Computed values

When CsOH (#36) is calculated with r2SCAN meta-GGA, the b lattice parameter is 11.447 angstrom and the c-axis lattice parameter is 4.505 angstrom.
When CsErZnTe3 (#63) is calculated with r2SCAN meta-GGA, the b lattice parameter is 17.104 angstrom and the c-axis lattice parameter is 11.630 angstrom. In experiments on it, a = 4.36, b = 16.706, c = 11.534 Å (153 K, diffraction, on the paper's own axes).
When CaAl4O7 (#15) is calculated with r2SCAN meta-GGA, the b lattice parameter is 8.874 angstrom, the c-axis lattice parameter is 5.452 angstrom and the β is 106.35 degrees. In the lab, CaAl4O7 (C2/c) shows a = 12.894, b = 8.89, c = 5.449 Å (powder, X-ray diffraction, on the paper's own axes).
We ran r2SCAN meta-GGA on In2Te3 (#44) and found that its b lattice parameter is 13.319 angstrom and its c-axis lattice parameter is 6.351 angstrom.
When ottemannite Sn2S3 is calculated with DFT (PBEsol), the b lattice parameter is 3.768 angstrom and the c-axis lattice parameter is 13.823 angstrom. Experimentally, Sn2S3 (Pnma) has a = 8.878, b = 3.751, c = 14.02 Å (diffraction, on the paper's own axes).